First-principles data

According to DFT (r2SCAN), a (10-11) slab of CaAgP (P6<sub>3</sub>/mmc) (remark: on (10−11), with the saddle 0.06 eV below the gas) has a barrier to splitting gaseous NH3 in r2SCAN of 0.00 eV. At the r²SCAN+U+rVV10 level, YMoO3 (Pnma) shows a calculated band gap of 3.1 eV. At the DFT (r2SCAN) level, Hf<sub>3</sub>Os<sub>2</sub>AgBi (I4/mmm) shows a density of 14.45 g/cm³, an energy above competing phases of 56 meV/atom, a cohesive energy of 6.26 eV/atom and a states at Fermi level of 0.41 per eV per atom. At the TASK level, CuMgBe2AlO5 (R3m) shows a calculated excess of the least direct gap over the band gap in TASK of 0.03 eV. According to r²SCAN+rVV10, Lu<sub>2</sub>SnS<sub>4</sub> (Fd-3m) has an energy of formation of -1.7 eV per atom. At the r²SCAN+rVV10 level, Sr3In2Ge3O12 (Ia-3d) shows a shear modulus of 62 GPa and a Young's modulus of 160 GPa. According to hybrid DFT (HSE06), Li2CdSiS4 (Pmn21) has a calculated band gap of 3.9 eV. In experiments on it, the band gap is 3.76 eV. According to DFT (r2SCAN), Zr<sub>5</sub>CuSn<sub>3</sub> (P6<sub>3</sub>/mcm) has a net moment of 0.0 μB per atom. At the DFT (r2SCAN) level, Hf<sub>3</sub>N<sub>4</sub> (C2/c) shows a density of 10.71 g/cm³, an energy above competing phases of 44 meV/atom and a cohesive energy of 7.29 eV/atom. In experiments on Hf3N4 (cubic (c-Hf3N4), I-43d), the density is 13.06 g/cm³. At the DFT (r2SCAN) level, the (100) surface of Ta2Os4IrGeB2 (P4/mbm) shows a work function of 4.5 eV. At the DFT (r2SCAN) level, NaSr<sub>2</sub>O(PO<sub>4</sub>) (I4/mcm) shows a net moment of 0.0 μB per atom. At the DFT (r2SCAN) level, Ca<sub>3</sub>MgHfSi<sub>3</sub>O<sub>12</sub> (Ia-3) shows a density of 4.37 g/cm³, an energy above competing phases of -6 meV/atom and a cohesive energy of 6.46 eV/atom. According to r²SCAN+rVV10, SiPSe (C2) has a shear modulus of 19 GPa and a Young's modulus of 46 GPa. According to DFT (r2SCAN), Mo<sub>24</sub>N<sub>13</sub> (Pm) has a volume of 12 Å³ per atom. At the DFT (r2SCAN) level, Ti<sub>7</sub>Ir<sub>2</sub>C<sub>6</sub> (R-3m) shows a density of 7.86 g/cm³, a cohesive energy of 7.05 eV/atom and a states at Fermi level of 0.242 per eV per atom. According to DD-RSH-CAM with spin-orbit coupling, CuAl2PN4 (I-42m) has a calculated band gap of 3.9 eV. According to DFT (r2SCAN), Sc<sub>2</sub>AlN<sub>3</sub> (C2/m) has a shear modulus of 75 GPa and a Young's modulus of 198 GPa. According to r²SCAN (on a learned potential's structures, which DFT didn't relax again where its forces were small, with any size correction from that potential's own relaxations), SnSi2O6 (C2/c) has a migration barrier for interstitial Cu along the easiest path of 0.77 eV. According to PET-MAD corrected by r²SCAN, by classical dynamics, Na<sub>10</sub>TaW<sub>2</sub>SbS<sub>16</sub> (I-4) (element: Na, temperature: 600, vacancies: 2) has a log10 of Na's tracer diffusion coefficient (or its upper limit) at 600 K with 2% of its sites empty, in dynamics under a potential corrected by DFT of -4.69 cm²/s, a log ionic conductivity of Na (or its upper limit) at 600 K with 2% of its sites empty of 0.17 log₁₀ of S/cm and an activation energy of Na's diffusion with 2% of its sites empty, in dynamics under a potential corrected by DFT of 0.18 eV. At the r²SCAN+rVV10 level, TlInTeO<sub>6</sub> (Cmmm) shows a density of 7.85 g/cm³, an energy above competing phases of 43 meV/atom and a cohesive energy of 4.03 eV/atom. According to r²SCAN+rVV10, SnV<sub>2</sub>Br<sub>6</sub> (C2/m) has a volume of 29 Å³ per atom. According to r²SCAN+rVV10, a (150) slab of BaHgSe<sub>2</sub> (Cmc2<sub>1</sub>) has a surface energy of 0.5 J/m². At the hybrid DFT (HSE06) level, Rb<sub>2</sub>LiGe<sub>3</sub>As (P2<sub>1</sub>3) shows a volume of 30 Å³ per atom. At the r²SCAN+rVV10 level, CmAs23Te12Se24 (Cm) shows a density of 5.65 g/cm³, an energy above competing phases of 15 meV/atom and a cohesive energy of 2.98 eV/atom.